Simulation summary

formula  space group  case  method  result  experiment
FeZnSSe  Cm  -  DFT-PBE  lattice parameter a 6.710 Å; lattice parameter b 3.926 Å; c-axis lattice parameter 6.736 Å; density ρ 4.587 g cm⁻³; mean NN distance 2.352 Å; angle between the a and c axes of the conventional cell 108.6 degrees  -
Janus SnSSe  P3m1  uniaxial strain ε = +3.6% along [11-20]  PBE+D3(BJ)  lattice parameter a 3.766 Å; c-axis lattice parameter 5.817 Å; density ρ 5.226 g cm⁻³; mean NN distance 2.621 Å; shortest center-to-vertex distance in the Se coordination polyhedron 2.684 Å; first-shell Se bond distance (max.) 2.728 Å  -
BaLa<sub>2</sub>V<sub>5</sub>  P6<sub>3</sub>/mmc  -  DFT-PBE  lattice parameter a 5.553 Å; c-axis lattice parameter 14.71 Å  -
Ag<sub>2</sub>BiPO<sub>6</sub>  R3  -  DFT (LDA)  lattice parameter a 5.257 Å; c-axis lattice parameter 15.11 Å; density ρ 7.601 g cm⁻³; mean NN distance 1.866 Å; shortest center-to-vertex distance in the Ag coordination polyhedron 2.214 Å; first-shell Ag bond distance (max.) 2.417 Å  -
MnHfO<sub>3</sub>  Pnma  -  PBE+U  lattice parameter a 5.598 Å; lattice parameter b 7.903 Å; c-axis lattice parameter 5.413 Å  -
Ti<sub>2</sub>NbVO<sub>8</sub>  Cmm2  uniaxial strain ε = +2.4% along [010]  DFT-PBE  lattice parameter a 6.582 Å; lattice parameter b 6.803 Å; c-axis lattice parameter 5.967 Å; density ρ 4.569 g cm⁻³; mean NN distance 1.925 Å; shortest center-to-vertex distance in the O coordination polyhedron 1.879 Å  -
HfTi<sub>2</sub>TaSi<sub>8</sub>  Pm  at 4 GPa  DFT-r2SCAN  lattice parameter a 7.087 Å; lattice parameter b 3.573 Å; c-axis lattice parameter 7.078 Å; density ρ 6.505 g cm⁻³; mean NN distance 2.493 Å; shortest center-to-vertex distance in the Ta coordination polyhedron 2.604 Å  -
Rb<sub>3</sub>V<sub>2</sub>F<sub>9</sub>  P6<sub>3</sub>/mmc  -  PBE+U  lattice parameter a 6.170 Å; c-axis lattice parameter 15.10 Å  -
VMoC  P3m1  -  DFT-PBE  lattice parameter a 2.982 Å; c-axis lattice parameter 4.576 Å; density ρ 7.485 g cm⁻³; mean NN distance 2.056 Å; shortest center-to-vertex distance in the V coordination polyhedron 2.028 Å; first-shell V bond distance (max.) 2.028 Å  -
ReMoO6  P4/nmm  -4.5% biaxial strain in the (001) plane  DFT-r2SCAN  lattice parameter a 5.052 Å; c-axis lattice parameter 8.938 Å; density ρ 5.505 g cm⁻³; mean NN distance 1.759 Å; shortest center-to-vertex distance in the Re coordination polyhedron 1.684 Å; first-shell Re bond distance (max.) 2.702 Å  -
t-ZrO<sub>2</sub>  -  uniaxial strain ε = +1% along [110]  DFT-PBEsol  lattice parameter a 3.600 Å; c-axis lattice parameter 5.169 Å; density ρ 6.108 g cm⁻³; mean NN distance 2.080 Å; shortest center-to-vertex distance in the O coordination polyhedron 2.080 Å; first-shell O bond distance (max.) 2.080 Å  unstrained ZrO2 (P42/nmc): a = 3.592, c = 5.179 Å (diffraction); unstrained ZrO2 (tetragonal, P42/nmc): density 6.1 g/cm³ (high-temperature form)
NiCuZn<sub>2</sub>  Pmmm  -1.2% (010) biaxial strain  DFT-PBE  lattice parameter a 2.666 Å; lattice parameter b 3.498 Å; c-axis lattice parameter 5.369 Å; density ρ 8.392 g cm⁻³; mean NN distance 2.566 Å; shortest center-to-vertex distance in the Cu coordination polyhedron 2.597 Å  -
omega-WB<sub>2</sub>  -  -  DFT-PBE  lattice parameter a 3.019 Å; c-axis lattice parameter 14.06 Å; density ρ 12.29 g cm⁻³; mean NN distance 1.941 Å; shortest center-to-vertex distance in the B coordination polyhedron 1.743 Å; first-shell B bond distance (max.) 1.858 Å  a = 2.983, c = 13.879 Å (X-ray diffraction); WB2 (hexagonal): density 12.75 g/cm³
SrCaNi<sub>5</sub>Zn<sub>5</sub>  Cmm2  uniaxial strain ε = +3% along [100]  DFT-PBE  lattice parameter a 5.479 Å; lattice parameter b 9.014 Å; c-axis lattice parameter 7.897 Å; density ρ 6.370 g cm⁻³; mean NN distance 2.572 Å; shortest center-to-vertex distance in the Zn coordination polyhedron 2.455 Å  -
Si2GeSn  P-4m2  +1% biaxial strain in the (001) plane  DFT-PBEsol  lattice parameter a 4.116 Å; c-axis lattice parameter 5.734 Å; density ρ 4.232 g cm⁻³; mean NN distance 2.479 Å; shortest center-to-vertex distance in the Si coordination polyhedron 2.448 Å; first-shell Si bond distance (max.) 2.570 Å  -
marcasite-type OsSb<sub>2</sub>  -  uniaxial strain ε = +1% along [100]  DFT-r2SCAN  lattice parameter a 6.026 Å; lattice parameter b 6.706 Å; c-axis lattice parameter 3.231 Å; density ρ 11.03 g cm⁻³; mean NN distance 2.647 Å; shortest center-to-vertex distance in the Sb coordination polyhedron 2.647 Å  OsSb2 (Pnnm): a = 5.912, b = 6.653, c = 3.196 Å (diffraction, on the paper's own axes); unstrained OsSb2 (loellingite, Pnnm): density 11.291 g/cm³
Ti2NbTa2C5  R3m  -0.5% biaxial strain in the (10-10) plane  DFT-PBE  lattice parameter a 3.136 Å; c-axis lattice parameter 38.08 Å; density ρ 9.414 g cm⁻³; mean NN distance 2.199 Å; shortest center-to-vertex distance in the Ti coordination polyhedron 2.173 Å; first-shell Ti bond distance (max.) 2.210 Å  -
NbWS<sub>2</sub>Se<sub>2</sub>  -  ultrathin sheet, uniaxial strain ε<sub>xx</sub> = -1%, x ∥ shortest lattice vector  DFT-PBEsol  lattice parameter a 3.262 Å; lattice parameter b 5.731 Å; mean NN distance 2.451 Å; height difference Δz between the highest and lowest atoms 3.257 Å; shortest center-to-vertex distance in the W coordination polyhedron 2.399 Å; first-shell W bond distance (max.) 2.537 Å  -
Pt<sub>2</sub>Ni<sub>2</sub>GeSi<sub>3</sub>  Pm  +1.6% (001) biaxial strain  DFT-PBEsol  lattice parameter a 5.436 Å; lattice parameter b 3.561 Å; c-axis lattice parameter 5.752 Å; density ρ 9.910 g cm⁻³; mean NN distance 2.339 Å; shortest center-to-vertex distance in the Pt coordination polyhedron 2.414 Å  -
ordered Ga<sub>1.5</sub>Al<sub>0.5</sub>O<sub>3</sub>  Cm  -0.75% (010) biaxial strain  DFT-PBEsol  lattice parameter a 12.11 Å; lattice parameter b 3.038 Å; c-axis lattice parameter 5.724 Å; density ρ 5.390 g cm⁻³; mean NN distance 1.830 Å; shortest center-to-vertex distance in the Al coordination polyhedron 1.772 Å  -
tetragonal zircon BiVO4  I41/amd  -2.4% biaxial strain in the (001) plane  DFT-PBE  lattice parameter a 7.216 Å; c-axis lattice parameter 6.586 Å; density ρ 6.273 g cm⁻³; mean NN distance 1.828 Å; shortest center-to-vertex distance in the Bi coordination polyhedron 2.350 Å; first-shell Bi bond distance (max.) 2.553 Å  unstrained BiVO4 (dreyerite, I41/amd): density 6.25 g/cm³ (X-ray); unstrained BiVO4 (I41/amd): a = 7.303, c = 6.584 Å (diffraction)
AgCu<sub>2</sub>In  F-43m  at 6 GPa  DFT-r2SCAN  lattice parameter a 6.186 Å; density ρ 9.817 g cm⁻³; mean NN distance 2.678 Å; In-site bond length averaged over the 8 nearest neighbours 2.678 Å  -
NbMo  Cmmm  -1.5% (100) biaxial strain  DFT-r2SCAN  lattice parameter a 3.261 Å; lattice parameter b 4.526 Å; c-axis lattice parameter 4.437 Å; density ρ 9.575 g cm⁻³; mean NN distance 2.753 Å; shortest center-to-vertex distance in the Mo coordination polyhedron 2.753 Å  -
Y<sub>5</sub>Si<sub>3</sub>  P6<sub>3</sub>/mcm  uniaxial strain ε = -0.5% along [0001]  DFT-r2SCAN  lattice parameter a 8.460 Å; c-axis lattice parameter 6.366 Å; density ρ 4.450 g cm⁻³; mean NN distance 2.945 Å; shortest center-to-vertex distance in the Y coordination polyhedron 2.909 Å; first-shell Y bond distance (max.) 3.792 Å  unstrained Y5Si3 (Mn5Si3 type, P63/mcm): a = 8.403, c = 6.303 Å, density 4.46 g/cm³